Simulation summary

Formula	Space group	Case	Theory	Calculated minimum direct band gap [eV]	observed
InS₂Tl	I4/mcm, no. 140	on the lattice of TlInSe2	DFT (PBEsol)	0.825	unstrained InS2Tl (monoclinic layered, C2/c): smallest direct gap 2.28 eV (300 K, optical measurements)